Ba3SrY8Cu4O20 (Pm) by Boltzmann equation in r²SCAN+U (remark: without scattering by spins) => ratio of the lattice thermal conductivity in r2SCAN+U at 300 K in the best direction to that in the worst 1.63, lattice thermal conductivity in r2SCAN+U at 300 K in the worst direction 1.38 W/(m K), mean lattice thermal conductivity at 300 K by the Boltzmann equation in r2SCAN+U 1.78 W/(m K)
GdFeO3-type TiYO3 by Boltzmann equation in r²SCAN+U (remark: without scattering by spins) => ratio of the lattice thermal conductivity in r2SCAN+U at 300 K in the best direction to that in the worst 1.09, lattice thermal conductivity in r2SCAN+U at 300 K in the worst direction 5.83 W/(m K), mean lattice thermal conductivity at 300 K by the Boltzmann equation in r2SCAN+U 6.03 W/(m K)
Cr2CuO4 (I41/amd) by Boltzmann equation in r²SCAN+U (remark: without scattering by spins) => ratio of the lattice thermal conductivity in r2SCAN+U at 300 K in the best direction to that in the worst 1.13, lattice thermal conductivity in r2SCAN+U at 300 K in the worst direction 6.04 W/(m K), mean lattice thermal conductivity at 300 K by the Boltzmann equation in r2SCAN+U 6.56 W/(m K)
CrCuO2 (P63/mmc) by Boltzmann equation in r²SCAN+U (remark: without scattering by spins) => ratio of the lattice thermal conductivity in r2SCAN+U at 300 K in the best direction to that in the worst 1.22, lattice thermal conductivity in r2SCAN+U at 300 K in the worst direction 64.87 W/(m K), mean lattice thermal conductivity at 300 K by the Boltzmann equation in r2SCAN+U 69.65 W/(m K); vs measured: CrCuO2 (R-3m): thermal conductivity 5.5 W/(m K) (polycrystal, 300 K)
MnSiO3 (P21/c) by Boltzmann equation in r²SCAN+U (remark: without scattering by spins) => ratio of the lattice thermal conductivity in r2SCAN+U at 300 K in the best direction to that in the worst 2.15, lattice thermal conductivity in r2SCAN+U at 300 K in the worst direction 2.69 W/(m K), mean lattice thermal conductivity at 300 K by the Boltzmann equation in r2SCAN+U 3.76 W/(m K)
CrScAsO6 (Cc) by Boltzmann equation in r²SCAN+U (remark: without scattering by spins) => ratio of the lattice thermal conductivity in r2SCAN+U at 300 K in the best direction to that in the worst 1.55, lattice thermal conductivity in r2SCAN+U at 300 K in the worst direction 7.97 W/(m K), mean lattice thermal conductivity at 300 K by the Boltzmann equation in r2SCAN+U 10.75 W/(m K)
Mn3OF5 (C2/m) by Boltzmann equation in r²SCAN+U (remark: without scattering by spins) => ratio of the lattice thermal conductivity in r2SCAN+U at 300 K in the best direction to that in the worst 1.48, lattice thermal conductivity in r2SCAN+U at 300 K in the worst direction 4.12 W/(m K), mean lattice thermal conductivity at 300 K by the Boltzmann equation in r2SCAN+U 4.90 W/(m K)
V2Zn2CuO8 (P-1) by Boltzmann equation in r²SCAN+U (remark: without scattering by spins) => ratio of the lattice thermal conductivity in r2SCAN+U at 300 K in the best direction to that in the worst 1.94, lattice thermal conductivity in r2SCAN+U at 300 K in the worst direction 3.88 W/(m K), mean lattice thermal conductivity at 300 K by the Boltzmann equation in r2SCAN+U 5.78 W/(m K)
GdFeO3-type MnBiO3 by Boltzmann equation in r²SCAN+U (remark: without scattering by spins) => ratio of the lattice thermal conductivity in r2SCAN+U at 300 K in the best direction to that in the worst 1.61, lattice thermal conductivity in r2SCAN+U at 300 K in the worst direction 1.59 W/(m K), mean lattice thermal conductivity at 300 K by the Boltzmann equation in r2SCAN+U 2.01 W/(m K)